{"formula": "Ti₃Zn₃N", "sg": "Fd3̄m, no. 227", "case": "point defect Zr_Ti, substitution level 1/12", "xc": "WC", "density of electronic states g(E) within roughly 0.4 eV on either side of the Fermi level [states/eV per atom]": 0.724}
{"formula": "La₄Pt₃Cu", "sg": "Pmm2, no. 25", "case": "point defect Al_Pt (site 3 of 3), substitution level 1/12", "xc": "r2SCAN+SOC", "density of electronic states g(E) within roughly 0.4 eV on either side of the Fermi level [states/eV per atom]": 0.745}
{"formula": "BaMg₃Ga₂", "sg": "P1̄, no. 2", "case": "neutral point defect Vac_Ba, supercell size: 36 atoms", "xc": "AM05", "density of electronic states g(E) within roughly 0.4 eV on either side of the Fermi level [states/eV per atom]": 0.501}
{"formula": "Ba₂CuAuO₄", "sg": "P4/mmm, no. 123", "xc": "DFT-HSE06", "density of electronic states g(E) within roughly 0.4 eV on either side of the Fermi level [states/eV per atom]": 0.294, "largest local spin magnetic moment μ_spin [Bohr magnetons]": 0.581}
{"formula": "La2Ni4GeP3", "sg": "P4mm", "xc": "DFT-HSE06", "density of electronic states g(E) within roughly 0.4 eV on either side of the Fermi level [states/eV per atom]": 0.324}
{"formula": "uranium nitride (UN)", "sg": "Fm3̄m, no. 225", "lab value": "shear modulus 109 GPa (polycrystal, ultrasonic pulse-echo), Young's modulus 260.4 GPa (NaCl type, polycrystal, 298 K, adiabatic, porosity fit at zero porosity)", "xc": "DFT-PBEsol", "density of electronic states g(E) within roughly 0.4 eV on either side of the Fermi level [states/eV per atom]": 1.786, "DOS spin polarization near EF [%]": 50.30, "modulus of rigidity (Hill average) [GPa]": 70.13, "VRH Young's modulus [GPa]": 191.6, "elastic stiffness constant C11 [GPa]": 441.9, "elastic stiffness constant C12 [GPa]": 136.2}
{"formula": "Sr₂Pt₃Sn", "sg": "R3̄m, no. 166", "xc": "DFT-r2SCAN", "density of electronic states g(E) within roughly 0.4 eV on either side of the Fermi level [states/eV per atom]": 0.429}
{"formula": "Ti₃Nb₁₃", "sg": "Amm2, no. 38", "case": "point defect Ta_Nb (site 3 of 7), substitution level 1/26", "xc": "OFR2", "density of electronic states g(E) within roughly 0.4 eV on either side of the Fermi level [states/eV per atom]": 1.512}
{"formula": "YRu₂GeC", "sg": "Cmcm, no. 63", "case": "point defect La_Y, 25% La substitution", "xc": "BLYP", "density of electronic states g(E) within roughly 0.4 eV on either side of the Fermi level [states/eV per atom]": 0.621}
{"formula": "CrTa₂NbC₄", "sg": "R3m, no. 160", "case": "point defect Sn_Nb, substitution level 1/4", "xc": "HSE12s", "density of electronic states g(E) within roughly 0.4 eV on either side of the Fermi level [states/eV per atom]": 0.205, "DOS spin polarization near EF [%]": -4.57, "total spin magnetic moment of the cell [Bohr magnetons]": 10.74, "largest local spin magnetic moment μ_spin [Bohr magnetons]": 2.690}
{"formula": "MgLa₂Ge₂", "sg": "P4/mbm, no. 127", "xc": "DFT (LDA)", "density of electronic states g(E) within roughly 0.4 eV on either side of the Fermi level [states/eV per atom]": 0.399}
{"formula": "MnFe₄PdNi₄", "sg": "P4mm, no. 99", "case": "point defect Pt_Fe (site 2 of 4), 12.5% Pt substitution", "xc": "DFT-PBEsol", "density of electronic states g(E) within roughly 0.4 eV on either side of the Fermi level [states/eV per atom]": 0.934, "DOS spin polarization near EF [%]": -31.42, "total spin magnetic moment of the cell [Bohr magnetons]": 31.84, "largest local spin magnetic moment μ_spin [Bohr magnetons]": 3.257}
{"formula": "RuAgBi₂O₆", "sg": "R3, no. 146", "xc": "DFT-PBEsol", "remark": "doubtful: the moment doesn't fit the electron count, so bands are partly filled on this k-mesh", "density of electronic states g(E) within roughly 0.4 eV on either side of the Fermi level [states/eV per atom]": 0.495, "DOS spin polarization near EF [%]": -3.44, "largest local spin magnetic moment μ_spin [Bohr magnetons]": 0.317}
{"formula": "Ru2GeSn", "sg": "P4/mmm", "xc": "HSE03", "density of electronic states g(E) within roughly 0.4 eV on either side of the Fermi level [states/eV per atom]": 0.194}
{"formula": "ordered YPTe₀.₅Se₀.₅", "sg": "P1̄, no. 2", "xc": "DFT-r2SCAN", "density of electronic states g(E) within roughly 0.4 eV on either side of the Fermi level [states/eV per atom]": 0.200, "mixing enthalpy with respect to P21/m YPSe and P21/m YPTe [meV atom⁻¹]": 32.33}
{"formula": "G-phase MnAl₁₂", "case": "point defect Co_Mn, substitution level 1/4", "xc": "DFT-HSE06", "density of electronic states g(E) within roughly 0.4 eV on either side of the Fermi level [states/eV per atom]": 0.238}
{"formula": "Fe₃Ir", "sg": "P4/mmm, no. 123", "case": "neutral point defect Ir_Fe (next to 4 Fe and 4 Ir), supercell size: 32 atoms", "xc": "DFT-PBEsol", "density of electronic states g(E) within roughly 0.4 eV on either side of the Fermi level [states/eV per atom]": 0.916, "DOS spin polarization near EF [%]": -6.08, "total spin magnetic moment of the cell [Bohr magnetons]": 66.49, "largest local spin magnetic moment μ_spin [Bohr magnetons]": 2.725}
{"formula": "TiPt₈", "sg": "I4/mmm, no. 139", "case": "point defect Au_Ti, 20% Au substitution", "xc": "HSE12s", "density of electronic states g(E) within roughly 0.4 eV on either side of the Fermi level [states/eV per atom]": 0.733}
{"formula": "Rh₃NiZn₄", "sg": "P4/mmm, no. 123", "case": "point defect Au_Rh (8-fold site), substitution level 1/12", "xc": "BLYP", "remark": "doubtful", "density of electronic states g(E) within roughly 0.4 eV on either side of the Fermi level [states/eV per atom]": 0.511}
{"formula": "Zr₆RuInSi", "sg": "P6̄, no. 174", "xc": "DFT-r2SCAN", "density of electronic states g(E) within roughly 0.4 eV on either side of the Fermi level [states/eV per atom]": 1.020, "modulus of rigidity (Hill average) [GPa]": 48.70, "VRH Young's modulus [GPa]": 127.8, "mixing enthalpy with respect to P6̄2m Zr₆RuSi₂ and P6̄2m Zr₆RuIn₂ [meV atom⁻¹]": -9.760, "Poisson's ratio (Hill)": 0.312, "polycrystalline P-wave velocity [km s⁻¹]": 5.044}
{"formula": "MgTiIrRh", "sg": "F4̄3m, no. 216", "case": "neutral point defect Mg_Ir, supercell size: 32 atoms", "xc": "TM", "density of electronic states g(E) within roughly 0.4 eV on either side of the Fermi level [states/eV per atom]": 0.299}
{"formula": "Sr₂MnPt₃Si₄", "sg": "C222, no. 21", "case": "point defect Cu_Pt (4-fold site), substitution level 1/9", "xc": "DFT-r2SCAN", "density of electronic states g(E) within roughly 0.4 eV on either side of the Fermi level [states/eV per atom]": 0.414, "DOS spin polarization near EF [%]": 1.41, "total spin magnetic moment of the cell [Bohr magnetons]": 10.46, "largest local spin magnetic moment μ_spin [Bohr magnetons]": 3.701}
{"formula": "ThSiSe", "sg": "I4/mmm", "case": "neutral Se-on-Si antisite, 30-atom cell", "xc": "DFT-PBEsol", "remark": "doubtful", "density of electronic states g(E) within roughly 0.4 eV on either side of the Fermi level [states/eV per atom]": 0.241}
{"formula": "Ti₄VAl₂C₃", "sg": "R3m, no. 160", "case": "point defect N_C (site 2 of 3), substitution level 1/12", "xc": "DFT-HSE06", "density of electronic states g(E) within roughly 0.4 eV on either side of the Fermi level [states/eV per atom]": 0.280}